Simulation summary

| formula | space group | case | method | remark | result | lab value |
|---|---|---|---|---|---|---|
| Sr2BaTeSe2 | Cc, no. 9 | - | r²SCAN | - | volume 35.2 A^3/atom | - |
| chromium sulfide chloride | - | 2D sheet, two layers, parallel, Cl over Cl | LAK | doubtful | CBM depth below vacuum 5.65 eV | - |
| AlNiCuB2 | Cmmm, no. 65 | 1 + 1 superlattice | r²SCAN | - | ρ_calc 5.765 g/cc; average distance from each atom to its closest neighbor 2.004 Å; unit cell dimension a 3.012 Å; length of lattice vector b 10.51 Å; c lattice constant 6.219 Å; average distance from Ni to its 6 nearest neighbors 2.265 Å | - |
| VNbZr2C2N2 | P2/m, no. 10 | 2 + 2 superlattice | HSE | - | theoretical bandgap energy 0.00 eV | - |
| NbAsP | P2/m, no. 10 | 1 + 1 superlattice | r²SCAN | - | ⟨dNN⟩ for P 2.446 Å; ⟨dNN⟩ for As 2.521 Å | - |
| Ga2ZnIr2Co2Fe | P4mm, no. 99 | 1 + 1 superlattice | r²SCAN | - | net spin moment 0.64 Bohr magnetons per atom | - |
| V5Ta | P-3m1, no. 164 | - | PET-OMat-S (machine-learned potential) | - | isotropic shear modulus μ (Hill approximation) 19.15 GPa; E_Hill 55.31 GPa; C11 189.5 GPa; C12 158.4 GPa; C13 150.6 GPa; C33 195.1 GPa | - |
| ordered Ba0.5Sr0.5MgSi | P4mm, no. 99 | - | AM05 | - | density of states within about 0.4 eV of the Fermi energy 0.156 states/eV per atom | - |
| PdPtZr3Hf3 | R-3, no. 148 | 2 + 2 superlattice | HSE12s | - | theoretical bandgap energy 0.00 eV | - |
| AuAgPt6 | P4/mmm, no. 123 | 2 + 2 superlattice | MACE-MPA-0 (machine-learned potential) | - | volume 16.0 A^3/atom | - |
| CdI2-type germanium disulfide | - | - | TM | doubtful: it includes the strain energy of another functional's geometry | formation energy per atom -0.36 eV/atom | GeS2 (P21/c): formation enthalpy = -0.431 eV per atom (at 298 K, by fluorine bomb calorimetry) |
| Zn2CdSeTe2 | C222, no. 21 | - | PET-OMat-S (machine-learned potential) | - | formation energy per atom -0.38 eV/atom | - |